Relaxed structures from a DFT study of interstitial Mn in BN (F-43m)

They can include metastable forms and reference structures, such as a clean host or a free molecule. Learned potentials proposed many of the starting structures, and made any amorphous part.

A periodic cell (B64MnN64, charge +1), relaxed in DD-RSH-CAM with forces of up to 0.22 eV/Å left:
129
Lattice="-7.2194 0 7.2194 0 7.2194 7.2194 -7.2194 7.2194 0" pbc="T T T"
B -3.594 3.6 0.032
B -0.009 1.795 1.789
B -1.806 3.603 1.807
B -3.609 5.414 1.814
B -5.42 7.216 1.802
N -2.713 2.704 2.699
N -4.516 4.509 2.702
N -6.321 6.311 2.699
N -8.127 8.116 2.695
B -3.596 0.038 3.586
B -1.819 1.796 3.6
B -3.615 3.606 3.604
B -0.048 3.58 3.588
B -8.999 5.435 3.597
B -5.419 5.41 3.604
B -1.812 5.408 3.609
B -7.228 7.207 3.598
B -3.617 7.213 3.608
B -5.446 8.98 3.58
N -4.518 2.705 4.505
N -6.322 4.508 4.506
N -2.714 4.507 4.506
N -8.121 6.317 4.505
N -4.519 6.312 4.506
N -9.929 8.123 4.503
N -6.343 8.095 4.501
N -8.156 9.896 4.502
B -5.684 10.579 5.344
B -3.618 1.804 5.409
B -8.995 3.579 5.427
B -5.419 3.606 5.409
B -1.823 3.599 5.412
B -7.219 5.408 5.412
B -3.615 5.41 5.408
B -9.015 7.231 5.406
B -5.425 7.205 5.41
B -1.81 7.212 5.412
B -7.27 8.977 5.407
B -3.629 8.998 5.427
B -7.249 12.604 5.429
B -10.67 5.404 5.65
N -6.32 2.703 6.31
N -8.116 4.505 6.321
N -4.517 4.509 6.31
N -6.325 6.311 6.313
N -2.712 6.313 6.307
N -11.738 8.121 6.31
N -8.136 8.111 6.316
N -4.522 8.106 6.32
N -9.938 9.92 6.314
N -8.147 11.721 6.327
N -9.876 6.367 6.352
N -6.373 9.865 6.372
B -5.424 1.799 7.211
B -7.22 3.599 7.216
B -3.616 3.607 7.209
B -12.62 5.43 7.24
B -5.418 5.412 7.208
B -1.809 5.412 7.21
B -10.84 7.239 7.239
B -7.224 7.212 7.217
B -3.61 7.218 7.207
B -9.037 9.024 7.219
B -5.417 9.004 7.234
B -1.806 9.014 7.214
B -7.244 10.829 7.236
B -8.994 5.406 7.254
N -8.126 2.701 8.112
N -9.908 4.507 8.141
N -6.324 4.509 8.111
N -11.732 6.332 8.137
N -8.121 6.314 8.125
N -4.512 6.326 8.101
N -13.54 8.114 8.11
N -9.934 8.125 8.123
N -6.325 8.121 8.117
N -2.71 8.12 8.11
N -11.739 9.922 8.112
N -8.131 9.924 8.123
N -4.516 9.922 8.118
N -9.923 11.733 8.104
N -6.318 11.729 8.115
N -8.122 13.532 8.108
B -5.433 3.6 8.995
B -7.238 5.402 9.009
B -3.581 5.441 8.975
B -9.033 7.217 9.029
B -1.799 7.223 9.008
B -5.413 7.253 8.986
B -10.846 9.009 9.008
B -7.226 9.025 9.027
B -3.611 9.03 9.013
B -9.008 10.836 8.999
B -5.418 10.829 9.02
B -7.217 12.634 9.014
N -11.711 11.762 9.829
N -8.132 4.505 9.917
N -9.929 6.316 9.927
N -6.363 6.35 9.875
N -11.741 8.111 9.915
N -8.132 8.121 9.926
N -4.513 8.141 9.9
N -13.546 9.919 9.911
N -9.906 9.9 9.895
N -6.324 9.928 9.919
N -8.12 11.732 9.915
N -9.921 13.542 9.913
B -5.367 5.654 10.639
B -10.696 10.814 10.696
B -7.244 7.233 10.835
B -9.017 9.007 10.838
B -5.421 9.033 10.82
B -7.218 10.828 10.824
N -11.783 13.659 11.646
N -8.127 6.308 11.726
N -9.935 8.118 11.728
N -6.337 8.136 11.722
N -11.818 9.816 11.75
N -8.119 9.917 11.728
N -9.842 11.721 11.735
N -13.678 11.612 11.786
Mn -11.78 11.742 11.763
B -5.439 7.243 12.618
B -7.223 9.022 12.63
N -8.124 8.115 13.526
N -9.935 9.921 13.529
N -13.53 13.52 13.518
N -11.631 11.804 13.663
B -7.22 7.211 14.427

A periodic cell (B64MnN64, net moment 1 μB), relaxed in DD-RSH-CAM with forces of up to 0.43 eV/Å left:
129
Lattice="-7.2194 0 7.2194 0 7.2194 7.2194 -7.2194 7.2194 0" pbc="T T T"
B -3.61 5.417 1.806
N -2.714 2.706 2.693
N -4.515 4.51 2.7
N -6.32 6.311 2.693
N -8.126 8.119 2.687
B -3.573 0.051 3.593
B -1.82 1.796 3.599
B -3.613 3.607 3.601
B -0.066 3.568 3.593
B -5.418 5.412 3.601
B -1.81 5.407 3.607
B -8.976 5.453 3.594
B -7.23 7.206 3.599
B -3.62 7.215 3.607
B -5.458 8.959 3.593
N -4.516 2.707 4.505
N -6.319 4.511 4.506
N -2.715 4.505 4.508
N -8.111 6.327 4.505
N -4.521 6.31 4.508
N -9.918 8.135 4.505
N -6.367 8.07 4.504
N -8.175 9.879 4.504
B -5.744 10.499 5.322
B -5.42 0.022 5.407
B -3.615 1.806 5.413
B -9.004 3.605 5.408
B -5.419 3.607 5.411
B -1.825 3.593 5.416
B -7.22 5.411 5.413
B -3.614 5.412 5.41
B -9.013 7.232 5.415
B -5.433 7.2 5.416
B -1.812 7.215 5.405
B -7.284 8.962 5.419
B -3.668 8.993 5.422
B -7.251 12.577 5.422
B -10.742 5.501 5.543
N -6.32 2.706 6.311
N -8.119 4.512 6.319
N -4.517 4.509 6.312
N -6.326 6.305 6.32
N -2.711 6.315 6.306
N -9.874 6.372 6.347
N -11.733 8.127 6.319
N -8.142 8.103 6.33
N -4.529 8.09 6.338
N -9.94 9.919 6.32
N -8.155 11.716 6.338
N -6.402 9.843 6.404
B -5.42 1.802 7.215
B -10.822 3.632 7.222
B -7.224 3.606 7.215
B -3.615 3.609 7.215
B -12.614 5.424 7.222
B -9.007 5.416 7.242
B -5.417 5.411 7.216
B -1.808 5.411 7.208
B -10.829 7.239 7.242
B -7.224 7.207 7.23
B -3.614 7.218 7.208
B -9.038 9.021 7.23
B -5.427 8.998 7.243
B -7.247 10.818 7.243
N -8.13 2.704 8.104
N -9.91 4.514 8.135
N -6.323 4.509 8.117
N -11.732 6.335 8.134
N -8.117 6.313 8.135
N -4.508 6.329 8.102
N -13.54 8.115 8.104
N -9.931 8.127 8.134
N -6.326 8.112 8.132
N -2.708 8.129 8.1
N -11.736 9.922 8.117
N -8.133 9.92 8.132
N -4.517 9.928 8.11
N -9.917 11.737 8.102
N -6.317 11.727 8.11
N -8.117 13.537 8.1
B -7.225 1.8 9.006
B -9.028 3.61 9.018
B -5.423 3.603 9.003
B -7.226 5.401 9.027
B -3.575 5.451 8.97
B -12.635 7.217 9.018
B -9.03 7.215 9.037
B -5.411 7.243 9.002
B -1.795 7.231 9
B -10.844 9.019 9.025
B -7.225 9.02 9.036
B -3.611 9.036 9.005
B -9.002 10.833 9.002
B -5.415 10.83 9.012
B -7.209 12.634 9.005
N -11.689 11.776 9.812
N -8.137 4.503 9.914
N -9.931 6.314 9.929
N -6.332 6.344 9.903
N -11.742 8.108 9.914
N -8.128 8.117 9.935
N -4.507 8.141 9.906
N -13.55 9.914 9.908
N -9.902 9.913 9.902
N -6.318 9.927 9.92
N -8.105 11.738 9.906
N -9.906 13.558 9.903
B -5.294 5.638 10.662
B -10.608 10.95 10.66
B -7.231 7.221 10.841
B -9.024 9.014 10.84
B -5.416 9.03 10.821
B -7.215 10.83 10.821
N -8.126 6.302 11.727
N -9.943 8.119 11.726
N -6.324 8.129 11.725
N -8.116 9.922 11.724
N -9.805 11.772 11.703
N -11.693 13.663 11.701
N -11.915 9.717 11.809
N -13.744 11.549 11.809
Mn -11.84 11.623 11.752
B -7.223 9.023 12.628
N -8.125 8.119 13.519
N -9.949 9.937 13.51
N -13.528 13.516 13.509
N -11.623 11.842 13.644
B -7.215 7.21 14.416
B -9.035 9.029 14.415

A periodic cell (B64MnN64, charge -1), relaxed in DD-RSH-CAM with forces of up to 0.19 eV/Å left:
129
Lattice="-7.2194 0 7.2194 0 7.2194 7.2194 -7.2194 7.2194 0" pbc="T T T"
B -1.814 1.805 0.007
B -1.811 0.016 1.799
B -1.815 3.611 1.813
B -3.61 5.401 1.802
B -5.414 7.214 1.801
N -2.717 2.713 2.704
N -4.516 4.507 2.702
N -6.317 6.318 2.706
N -8.121 8.131 2.706
B -3.619 0.038 3.592
B -1.82 1.81 3.606
B -3.616 3.608 3.601
B -8.996 5.423 3.581
B -5.411 5.409 3.602
B -1.809 5.412 3.612
B -7.215 7.226 3.607
B -3.605 7.212 3.609
B -7.234 10.823 3.642
N -4.519 2.705 4.508
N -6.312 4.51 4.505
N -2.715 4.512 4.512
N -8.112 6.321 4.503
N -4.513 6.318 4.509
N -9.929 8.13 4.503
N -6.317 8.124 4.513
N -8.147 9.913 4.517
B -3.618 1.799 5.408
B -8.956 3.565 5.43
B -5.413 3.606 5.411
B -1.823 3.606 5.421
B -7.202 5.413 5.414
B -3.613 5.416 5.414
B -0.036 5.419 5.439
B -9.025 7.228 5.404
B -5.411 7.228 5.419
B -1.805 7.216 5.419
B -7.25 9 5.424
B -3.594 9.006 5.436
B -5.651 10.845 5.647
B -10.355 5.089 5.767
N -6.308 2.701 6.317
N -8.068 4.505 6.324
N -4.515 4.513 6.315
N -6.315 6.323 6.312
N -2.714 6.319 6.315
N -9.861 6.352 6.34
N -11.736 8.112 6.305
N -8.137 8.111 6.312
N -4.514 8.124 6.321
N -9.94 9.921 6.318
N -8.159 11.731 6.34
N -6.397 9.85 6.374
B -10.563 3.936 6.906
B -7.203 3.608 7.223
B -3.616 3.61 7.219
B -5.417 5.425 7.213
B -1.817 5.419 7.225
B -10.838 7.202 7.205
B -7.226 7.218 7.223
B -3.613 7.238 7.214
B -0.008 7.225 7.218
B -12.632 9.017 7.216
B -9.04 9.013 7.217
B -8.987 5.422 7.253
B -5.416 9.026 7.273
B -7.266 10.823 7.261
B -5.472 12.636 7.253
N -8.118 2.712 8.125
N -6.322 4.517 8.115
N -11.739 6.311 8.119
N -8.108 6.323 8.127
N -4.516 6.342 8.099
N -13.536 8.125 8.123
N -9.938 8.109 8.112
N -6.347 8.111 8.117
N -2.715 8.131 8.119
N -11.733 9.928 8.122
N -8.147 9.917 8.13
N -9.931 11.735 8.116
N -8.13 13.543 8.123
N -9.885 4.545 8.156
N -4.597 9.86 8.188
N -6.364 11.731 8.153
B -7.218 1.814 9.029
B -5.424 3.635 9.02
B -7.24 5.415 9.015
B -3.598 5.444 8.994
B -9.032 7.21 9.022
B -5.426 7.265 8.992
B -10.835 9.003 9.008
B -7.23 9.02 9.031
B -3.658 9.055 9.002
B -9.019 10.832 9.014
B -5.415 10.793 9.012
B -7.228 12.631 9.03
N -11.765 11.825 9.827
N -8.121 4.511 9.937
N -9.931 6.314 9.926
N -6.39 6.361 9.872
N -11.731 8.111 9.916
N -8.137 8.116 9.925
N -4.518 8.141 9.91
N -13.526 9.942 9.941
N -9.894 9.892 9.888
N -6.343 9.924 9.937
N -8.117 11.733 9.916
N -9.922 13.547 9.917
B -5.37 5.673 10.612
B -7.246 7.234 10.833
B -12.621 9.02 10.829
B -8.999 8.995 10.835
B -5.428 9.026 10.82
B -7.213 10.819 10.826
B -10.676 10.662 10.851
N -11.827 13.691 11.585
N -8.136 6.318 11.733
N -9.915 8.104 11.731
N -6.344 8.136 11.729
N -11.659 9.845 11.701
N -8.09 9.906 11.725
N -9.783 11.676 11.681
N -13.652 11.672 11.839
Mn -11.723 11.817 11.775
B -5.432 7.227 12.598
B -7.215 9.018 12.633
N -8.122 8.122 13.539
N -9.883 9.897 13.509
N -13.559 13.547 13.536
N -11.955 11.659 13.662

A periodic cell (B64MnN64, charge -2, net moment 1 μB), relaxed in DD-RSH-CAM with forces of up to 0.20 eV/Å left:
129
Lattice="-7.2194 0 7.2194 0 7.2194 7.2194 -7.2194 7.2194 0" pbc="T T T"
B -0.131 0.125 0.129
B -5.669 5.622 0.22
B -1.839 0.014 1.842
B -3.62 1.829 1.794
B -3.629 5.426 1.799
B -5.425 7.244 1.825
N -2.707 2.726 2.706
N -4.518 4.518 2.706
N -6.33 6.326 2.722
N -8.128 8.143 2.721
B -3.567 0.008 3.568
B -1.792 1.829 3.621
B -3.608 3.62 3.608
B -5.418 5.419 3.608
B -1.797 5.426 3.629
B -7.226 7.229 3.616
N -4.506 2.717 4.505
N -6.315 4.511 4.509
N -2.707 4.518 4.516
N -8.119 6.316 4.509
N -4.51 6.317 4.51
N -9.904 8.143 4.503
N -6.312 8.119 4.506
N -8.11 9.938 4.516
B -5.256 0.053 5.268
B -7.207 1.796 5.418
B -5.41 3.607 5.412
B -7.219 5.413 5.412
B -3.607 5.419 5.42
B -9.024 7.22 5.41
B -5.411 7.223 5.412
B -1.824 7.244 5.427
B -10.813 9.036 5.415
B -7.211 9.033 5.412
B -9.021 10.831 5.428
B -0.242 5.618 5.683
N -6.313 2.708 6.312
N -8.116 4.508 6.309
N -4.51 4.511 6.315
N -9.918 6.304 6.308
N -6.313 6.315 6.313
N -2.724 6.325 6.33
N -11.706 8.144 6.296
N -8.116 8.118 6.312
N -4.507 8.12 6.311
N -9.92 9.926 6.313
N -6.297 9.918 6.297
N -8.195 11.71 6.366
B -9.036 1.83 7.216
B -5.415 1.797 7.209
B -7.219 3.61 7.22
B -9.027 5.414 7.216
B -5.41 5.413 7.221
B -10.864 7.194 7.196
B -7.216 7.219 7.218
B -3.615 7.229 7.227
B -9.02 9.015 7.216
B -5.411 9.033 7.212
B -10.822 10.819 7.217
B -7.212 10.839 7.212
B -9.056 12.639 7.261
N -8.128 2.729 8.127
N -9.934 4.525 8.113
N -6.309 4.508 8.115
N -8.115 6.313 8.115
N -4.51 6.317 8.119
N -9.923 8.104 8.107
N -6.312 8.118 8.115
N -2.721 8.143 8.127
N -11.721 9.911 8.103
N -8.113 9.91 8.114
N -4.517 9.939 8.109
N -9.934 11.722 8.126
N -11.763 6.358 8.171
N -13.556 8.176 8.158
N -6.363 11.715 8.188
N -8.217 13.57 8.217
B -7.216 1.829 9.036
B -9.027 3.634 9.028
B -7.215 5.413 9.028
B -9.018 7.212 9.02
B -5.409 7.221 9.025
B -10.817 9.004 9.007
B -7.213 9.015 9.022
B -12.616 10.808 9.009
B -9.013 10.814 9.015
B -5.426 10.834 9.02
B -10.812 12.625 9.015
B -7.259 12.64 9.056
N -8.114 4.524 9.931
N -9.924 6.314 9.923
N -6.307 6.305 9.916
N -11.723 8.113 9.917
N -8.106 8.104 9.924
N -4.503 8.143 9.903
N -13.528 9.898 9.892
N -9.899 9.898 9.899
N -6.312 9.926 9.919
N -11.675 11.705 9.867
N -8.125 11.722 9.932
N -9.915 13.543 9.914
B -12.593 12.586 10.749
B -10.821 7.215 10.822
B -12.613 9 10.8
B -9.005 9.004 10.82
B -5.413 9.034 10.815
B -14.392 10.823 10.82
B -10.792 10.794 10.794
B -7.215 10.82 10.824
B -9.013 12.625 10.814
B -7.195 7.193 10.865
N -13.349 11.521 11.526
N -11.598 13.567 11.592
N -9.919 8.113 11.723
N -6.295 8.14 11.709
N -11.665 9.824 11.664
N -8.103 9.911 11.721
N -9.868 11.705 11.675
N -8.173 6.357 11.761
B -12.534 10.703 12.541
B -10.799 9 12.614
B -9.007 10.81 12.618
B -10.756 12.583 12.603
Mn -12.864 12.734 12.845
N -11.532 11.518 13.347
N -9.893 9.899 13.529
N -8.162 8.176 13.556
N -13.899 13.594 13.89
B -10.82 10.822 14.393

A periodic cell (B64MnN64, charge -3), relaxed in DD-RSH-CAM with forces of up to 0.13 eV/Å left:
129
Lattice="-7.2194 0 7.2194 0 7.2194 7.2194 -7.2194 7.2194 0" pbc="T T T"
B -0.061 0.051 0.043
B -3.577 3.558 0.037
B -5.608 5.577 0.138
B -3.623 5.423 1.802
B -9.037 7.215 1.821
B -5.417 7.236 1.819
N -2.706 2.715 2.708
N -4.516 4.516 2.708
N -6.325 6.322 2.719
N -8.12 8.126 2.713
B -3.577 0.026 3.558
B -3.608 3.615 3.607
B -5.418 5.418 3.608
B -7.224 7.223 3.616
B -9.018 9.029 3.622
N -4.509 2.719 4.504
N -6.318 4.513 4.511
N -2.708 4.514 4.513
N -8.121 6.315 4.514
N -4.512 6.318 4.511
N -9.902 8.14 4.506
N -6.316 8.122 4.511
N -8.132 9.914 4.513
B -5.254 0.119 5.24
B -5.412 3.607 5.412
B -7.223 5.413 5.417
B -3.604 5.416 5.416
B -9.029 7.21 5.422
B -5.413 7.226 5.415
B -10.812 9.037 5.413
B -7.218 9.03 5.419
B -9.018 10.822 5.423
B -5.352 10.771 5.421
B -7.275 12.66 5.502
B -10.707 5.244 5.565
N -6.314 2.709 6.312
N -8.112 4.506 6.318
N -4.511 4.513 6.315
N -9.884 6.298 6.341
N -6.317 6.318 6.315
N -2.71 6.318 6.32
N -8.122 8.12 6.318
N -4.509 8.122 6.314
N -11.702 8.165 6.295
N -9.921 9.932 6.316
N -6.313 9.908 6.32
N -8.155 11.702 6.335
B -5.408 1.8 7.208
B -7.216 3.607 7.222
B -9.014 5.414 7.234
B -5.414 5.416 7.224
B -10.872 7.177 7.179
B -7.225 7.224 7.222
B -3.608 7.223 7.224
B -9.028 9.019 7.221
B -5.415 9.03 7.221
B -10.825 10.824 7.222
B -7.206 10.836 7.213
B -9.028 12.631 7.238
N -8.118 2.711 8.123
N -9.913 4.51 8.144
N -6.316 4.513 8.118
N -8.119 6.318 8.122
N -4.513 6.32 8.119
N -9.932 8.115 8.114
N -6.322 8.125 8.115
N -2.709 8.125 8.123
N -13.541 8.151 8.139
N -11.728 9.924 8.114
N -8.126 9.919 8.121
N -4.512 9.914 8.138
N -9.932 11.727 8.123
N -11.754 6.346 8.168
N -6.349 11.716 8.171
N -8.178 13.549 8.177
B -9.024 3.622 9.03
B -7.232 5.422 9.026
B -9.031 7.221 9.02
B -5.42 7.235 9.023
B -14.429 9.032 9.027
B -10.826 9.018 9.017
B -7.226 9.026 9.023
B -3.619 9.04 9.015
B -12.629 10.826 9.026
B -9.026 10.822 9.025
B -5.424 10.833 9.021
B -10.826 12.633 9.029
B -7.245 12.633 9.043
N -8.141 4.514 9.908
N -9.93 6.32 9.925
N -6.35 6.332 9.889
N -11.73 8.125 9.929
N -8.128 8.122 9.921
N -4.505 8.173 9.875
N -13.536 9.909 9.902
N -9.924 9.921 9.916
N -6.323 9.934 9.919
N -11.721 11.73 9.9
N -8.131 11.727 9.935
N -9.911 13.54 9.909
B -7.219 3.607 10.822
B -9.019 5.419 10.831
B -5.432 5.44 10.772
B -10.825 7.222 10.825
B -7.214 7.21 10.843
B -12.626 9.027 10.817
B -9.022 9.021 10.821
B -5.418 9.038 10.809
B -10.833 10.838 10.829
B -7.224 10.825 10.825
B -9.031 12.628 10.83
N -11.75 13.742 11.472
N -13.594 11.64 11.589
N -8.14 6.325 11.735
N -9.923 8.116 11.725
N -6.335 8.163 11.707
N -11.71 9.889 11.691
N -8.113 9.92 11.724
N -9.885 11.709 11.707
B -9.02 7.223 12.636
B -10.812 9.021 12.628
B -7.217 9.018 12.629
B -9.012 10.807 12.631
Mn -12.569 12.716 12.747
N -8.141 8.145 13.54
N -9.873 9.873 13.546
N -11.497 11.458 13.496
N -13.805 13.541 13.763
B -9.013 9.017 14.433

A periodic cell (B64MnN64, charge +3), relaxed in DD-RSH-CAM:
129
Lattice="-7.2194 0 7.2194 0 7.2194 7.2194 -7.2194 7.2194 0" pbc="T T T"
B -3.605 1.805 1.807
B -0.034 1.773 1.774
B -5.41 3.616 1.813
B -1.816 3.597 1.801
B -7.22 5.42 1.807
B -3.606 5.419 1.821
B -5.429 7.209 1.801
N -2.712 2.704 2.703
N -4.51 4.516 2.707
N -6.321 6.314 2.703
N -8.134 8.11 2.697
B -0.08 3.547 3.546
B -5.479 8.946 3.546
B -5.41 1.812 3.617
B -1.817 1.8 3.597
B -7.214 3.616 3.617
B -3.613 3.61 3.611
B -8.995 5.45 3.612
B -5.415 5.412 3.611
B -1.818 5.413 3.615
B -10.795 7.249 3.612
B -7.225 7.209 3.598
B -3.613 7.208 3.615
N -4.51 2.709 4.514
N -6.317 4.516 4.514
N -2.708 4.512 4.511
N -8.107 6.338 4.52
N -4.513 6.318 4.511
N -9.908 8.138 4.52
N -6.33 8.109 4.5
N -8.137 9.915 4.5
B -5.652 10.593 5.321
B -7.22 1.805 5.422
B -3.606 1.821 5.42
B -5.415 3.611 5.413
B -1.817 3.615 5.413
B -7.204 5.419 5.42
B -3.613 5.413 5.414
B -0.04 5.44 5.44
B -5.411 7.208 5.413
B -1.809 7.217 5.425
B -8.97 7.275 5.423
B -7.252 8.993 5.398
B -3.586 8.986 5.441
B -8.995 3.611 5.452
B -12.633 7.249 5.451
B -10.608 5.622 5.631
N -6.321 2.704 6.312
N -8.106 4.521 6.337
N -4.513 4.512 6.316
N -6.31 6.323 6.321
N -2.71 6.316 6.315
N -11.724 8.138 6.336
N -8.1 8.145 6.329
N -4.511 8.122 6.315
N -9.923 9.935 6.321
N -6.344 9.902 6.338
N -8.124 11.734 6.315
N -9.81 6.435 6.432
B -5.429 1.8 7.21
B -7.225 3.597 7.21
B -3.613 3.614 7.209
B -5.411 5.413 7.209
B -1.809 5.423 7.218
B -7.197 7.229 7.229
B -3.603 7.217 7.218
B -0.012 7.218 7.22
B -9.017 9.049 7.229
B -5.392 9.012 7.239
B -1.807 9.014 7.22
B -7.233 10.853 7.239
B -10.795 3.61 7.25
B -12.634 5.449 7.25
B -8.97 5.422 7.275
B -10.823 7.275 7.275
N -8.134 2.698 8.11
N -9.907 4.521 8.136
N -6.33 4.502 8.107
N -11.724 6.338 8.136
N -8.101 6.33 8.142
N -4.511 6.316 8.12
N -13.547 8.111 8.11
N -9.915 8.145 8.143
N -6.303 8.13 8.128
N -2.712 8.118 8.118
N -11.743 9.915 8.107
N -8.115 9.943 8.129
N -4.507 9.935 8.119
N -9.929 11.735 8.12
N -6.31 11.737 8.119
N -8.126 13.533 8.118
B -5.479 3.547 8.946
B -7.253 5.399 8.993
B -3.587 5.439 8.987
B -9.017 7.229 9.048
B -5.393 7.239 9.012
B -1.808 7.218 9.016
B -10.847 8.993 8.993
B -7.207 9.038 9.038
B -9.007 10.852 9.013
N -8.136 4.502 9.913
N -9.922 6.323 9.933
N -6.345 6.339 9.899
N -11.743 8.109 9.913
N -8.115 8.13 9.941
N -4.508 8.12 9.934
N -13.57 9.894 9.892
N -9.907 9.902 9.9
N -6.313 9.933 9.931
N -11.771 11.695 9.853
N -8.125 11.737 9.934
N -9.934 13.53 9.932
B -5.652 5.323 10.592
B -10.92 10.598 10.597
B -7.234 7.239 10.853
B -9.007 9.012 10.853
N -8.124 6.317 11.733
N -9.929 8.122 11.733
N -6.31 8.12 11.736
N -11.772 9.857 11.692
N -8.125 9.935 11.737
N -13.611 11.692 11.691
Mn -11.666 11.806 11.802
N -9.834 11.839 11.841
N -11.627 13.63 11.838
N -8.127 8.118 13.532
N -9.933 9.932 13.53
N -13.532 13.53 13.529
N -11.626 11.837 13.63

A periodic cell (B64MnN64, charge +3, net moment 2 μB), relaxed in DD-RSH-CAM with forces of up to 0.23 eV/Å left:
129
Lattice="-7.2194 0 7.2194 0 7.2194 7.2194 -7.2194 7.2194 0" pbc="T T T"
B -0.009 0.005 0.007
B -1.801 1.794 0.006
B -3.589 3.589 0.03
B -5.445 5.439 0.039
B -1.8 0.005 1.796
B -3.604 1.801 1.81
B -0.019 1.784 1.787
B -5.413 3.611 1.82
B -1.822 3.594 1.797
B -7.218 5.424 1.81
B -3.614 5.414 1.816
B -5.426 7.216 1.806
N -2.711 2.704 2.704
N -4.512 4.513 2.708
N -6.317 6.319 2.707
N -8.126 8.12 2.701
B -3.567 0.041 3.607
B -5.409 1.807 3.618
B -1.808 1.807 3.602
B -7.21 3.613 3.616
B -3.613 3.609 3.612
B -0.07 3.552 3.565
B -8.984 5.447 3.583
B -5.414 5.414 3.613
B -1.822 5.413 3.611
B -7.217 7.22 3.6
B -3.613 7.213 3.613
B -5.447 8.989 3.579
N -4.51 2.707 4.514
N -6.316 4.513 4.513
N -2.709 4.513 4.511
N -8.112 6.33 4.512
N -4.512 6.319 4.511
N -9.902 8.143 4.517
N -6.319 8.123 4.508
N -8.13 9.919 4.508
B -7.216 1.801 5.424
B -3.604 1.822 5.421
B -8.994 3.593 5.444
B -5.414 3.609 5.414
B -1.815 3.615 5.415
B -7.208 5.416 5.413
B -3.613 5.414 5.414
B -0.048 5.449 5.439
B -5.411 7.214 5.412
B -1.811 7.221 5.426
B -8.973 7.268 5.417
B -7.24 9.002 5.408
B -3.582 8.996 5.443
B -12.633 7.259 5.459
B -10.62 5.651 5.557
B -5.539 10.684 5.56
N -6.32 2.703 6.313
N -8.118 4.513 6.32
N -4.513 4.512 6.316
N -6.314 6.32 6.316
N -2.709 6.318 6.316
N -11.726 8.142 6.34
N -8.106 8.135 6.323
N -4.51 8.123 6.317
N -9.922 9.934 6.32
N -8.126 11.736 6.32
N -9.829 6.393 6.414
N -6.362 9.88 6.363
B -5.423 1.806 7.217
B -7.226 3.594 7.207
B -3.611 3.614 7.21
B -5.414 5.413 7.204
B -1.809 5.425 7.22
B -7.206 7.22 7.222
B -3.601 7.22 7.217
B -9.022 9.037 7.224
B -8.986 5.408 7.258
B -10.83 7.263 7.267
B -5.4 8.996 7.254
B -7.246 10.844 7.253
N -8.129 2.7 8.114
N -9.927 4.513 8.121
N -6.333 4.501 8.102
N -11.731 6.324 8.126
N -8.116 6.319 8.128
N -4.512 6.32 8.115
N -13.541 8.119 8.117
N -9.92 8.132 8.135
N -6.309 8.119 8.13
N -2.708 8.12 8.12
N -11.736 9.918 8.112
N -8.119 9.932 8.128
N -4.511 9.923 8.127
N -9.926 11.735 8.12
N -6.324 11.734 8.131
N -8.123 13.538 8.12
B -5.463 3.55 8.953
B -7.273 5.392 8.973
B -3.588 5.447 8.981
B -9.024 7.22 9.04
B -5.396 7.237 9.007
B -10.838 8.998 9.001
B -7.209 9.029 9.037
B -8.997 10.844 9.004
N -11.761 11.709 9.838
N -8.143 4.5 9.91
N -9.928 6.319 9.928
N -6.364 6.35 9.88
N -11.736 8.121 9.922
N -8.116 8.121 9.936
N -4.508 8.114 9.934
N -13.553 9.911 9.909
N -9.883 9.885 9.884
N -6.314 9.926 9.933
N -8.117 11.737 9.925
N -9.928 13.538 9.926
B -5.735 5.292 10.519
B -10.73 10.672 10.687
B -8.995 8.999 10.846
B -7.241 7.238 10.85
N -8.132 6.322 11.732
N -9.926 8.122 11.733
N -6.309 8.114 11.735
N -11.732 9.898 11.722
N -8.12 9.925 11.735
N -13.628 11.719 11.702
N -9.866 11.764 11.741
Mn -11.75 11.863 11.722
N -11.594 13.65 11.863
N -8.124 8.12 13.537
N -9.927 9.929 13.536
N -13.536 13.536 13.533
N -11.76 11.728 13.597
